pyrochlore lanthanum dititanate [Fd-3m, cubic] by HSE06, of the electrons alone, at long wavelengths → optical birefringence 0.000, index of refraction (n) 2.244
BaSrCoN2 [C2/m, monoclinic] by DFT-r2SCAN → MFP below which phonons contribute 50% of κ_lat at room temperature (r²SCAN, BTE) 26.6 nm, four-phonon contribution to the total scattering rate of heat-carrying phonons at room temperature (BTE, r2SCAN) 6.0 %
quartz-type germanium dioxide by r²SCAN+rVV10 → density ρ 4.39 g/cm3, E_compound − E_competing phases 102 meV/atom, energy of cohesion 5.05 eV/atom; vs experimental value: density = 4.25 g/cm³ (hexagonal, 298 K), cohesive energy = 4.9094 eV per atom (hexagonal, 0 K)
half-Heusler MgNiSb by r²SCAN+rVV10 → total magnetic moment per atom 0.00 Bohr magnetons per atom
Pd2RhTe2 [Ibam, orthorhombic] by r²SCAN+rVV10 → mean atomic volume 19.2 A^3/atom
CdZnTe2 [P-4m2, tetragonal], carriers: holes, per-atom: 0.05 by DFT-r2SCAN → r2SCAN superconducting transition temperature at a doping of 0.05 holes per atom 0.0 K, r2SCAN superconducting transition temperature from anisotropic theory with 0.05 holes per atom 0.0 K, EPC constant λ at a p-type doping level of 0.05 holes/atom (r2SCAN) 0.171, ω_log (r2SCAN, 0.05 holes/atom) 7.5 meV
Mg5Ga6 [Cmmm, orthorhombic] by DFT-r2SCAN → calculated E_gap 0.00 eV
Sc10Ge3Sb3 [P-62m, hexagonal] by the Boltzmann equation for a metal (on r²SCAN's electron-phonon coupling, with PBEsol's spin-orbit correction) → conduction-electron mean free path at room temperature calculated with r2SCAN plus any correction for spin-orbit interaction 3.9 nm, resistivity due to phonon scattering at room temperature, calculated with the r2SCAN functional and any correction for spin-orbit interaction 72.41 μΩ·cm, r2SCAN resistivity of a square wire of width 8 nm at room temperature, including any spin-orbit correction 97.7 μΩ·cm, electron Drude lifetime τD at room temperature from r2SCAN, with spin–orbit correction if any 14.2 fs, ratio of the largest to the smallest principal resistivity 1.11, ρph(300 K) along the most conductive axis 67.70 μΩ·cm
AgZnInSe3 [Cm, monoclinic], temperature: 900, bands: hse06 by Boltzmann transport with scattering in proportion to the density of states (r²SCAN's bands fitted to HSE06's, with spin-orbit coupling) → Seebeck coefficient S at 900 K and zero doping for a scattering rate proportional to the density of states -476 μV/K
La3ZnGe3 [Imm2] by DFT-r2SCAN (remark: the magnetic order is undecided) → total magnetic moment per atom 0.00 Bohr magnetons per atom
BiSb3Te6 [R-3m, rhombohedral] by HSE06+D3 → calculated E_gap 0.24 eV; vs experimental value: BiSb3Te6 (alloy, R-3m): band gap = 0.17 eV (FTIR absorption edge)
CuAl2AsSe2 [I-4m2, tetragonal] by DFT-HSE06 → calculated E_gap 1.83 eV
kesterite Ag2ZnSnTe4 by DFT-r2SCAN → mean atomic volume 32.2 A^3/atom
MgZn4Se5 [P3m1, trigonal] by AMSET without the carriers' screening of phonons (r²SCAN's bands fitted to HSE06's, with spin-orbit coupling) → ratio of POP to total scattering rate for electrons in the pristine crystal at T = 600 K 96 %, n-type power factor anisotropy at 600 K (AMSET, best-axis peak over worst-axis value at the same doping) 3.4, n-type PF_max at 600 K (AMSET, best axis) 3.8 μW/(cm K²), AMSET n-type conductivity at 600 K for n = 10¹⁹ cm⁻³ 129 S/cm, AMSET-calculated mobility at 600 K for an electron concentration of 10¹⁹ cm⁻³ 80 cm² V⁻¹ s⁻¹
CsPrMnTe3(010) slab [Cmcm, orthorhombic] by r²SCAN+rVV10 → γ_surf 0.29 J/m²
alpha-ferrous sulfate by Boltzmann equation in r²SCAN+U → wave-like tunneling fraction of the lattice thermal conductivity at room temperature from the Boltzmann transport equation with r2SCAN+U 5.03 %, average phonon linewidth-to-frequency ratio at room temperature from the Boltzmann transport equation with r2SCAN+U 2.12 %